DFT results

compound; space group; case; theory; remark; electron affinity [eV]; experiment
LiMnPO4; I-4; (100) surface, 4.8 Å film; LDA; -; 2.9; -
SnGe2Te3; #8; (010) surface, film 8.6 angstroms in thickness; HSE06; -; 3.9; -
Ga6Te3Se2S; -; isolated sheet; LDA; doubtful; 3.9; -
Bi2Sb2Te5Se; -; isolated sheet; LAK; doubtful; 4.4; -
ordered Sn0.5Ge0.5Se2; -; isolated sheet; PBE+D3(BJ); -; 5.5; -
TiSiO4; Cmmm; (010) surface, 9.5 Å film; LDA; -; 7.4; -
GaP; -; (110) surface, film 13.5 angstroms in thickness; PBEsol+D3(BJ); -; 4.5; electron affinity 3.74 eV ((110) face, photoemission ionisation energy less the band gap)
InAl2Sb3; I-4m2; (100) surface, 8.9 Å film; r2SCAN+D4; -; 4.0; -
SiO2; -; thin (0001)-oriented layer, thickness ≈ 9 Å; revTPSS; -; 4.4; -
BiSb3SeTe5; -; isolated sheet; PBEsol; -; 4.4; -
rock-salt ScN; #225; (001) surface, film 11.3 angstroms in thickness; PBE; -; 3.5; -
anticotunnite Na2S; -; (001) surface, film 4.2 angstroms in thickness; PBEsol; -; 1.4; -
CuPt-ordered In0.5Al0.5P; -; (11-20) surface, film 8.1 angstroms in thickness; HSE06@PBE; -; 3.8; -
WMo2S4Se2; #8; isolated sheet, 1L; LDA; -; 4.2; -
Sb2Te3; #166; isolated sheet, 3 ML; r2SCAN+rVV10; -; 4.3; -
B2NAs; #12; (010) surface, film 5.3 angstroms in thickness; r²SCAN; -; 5.1; -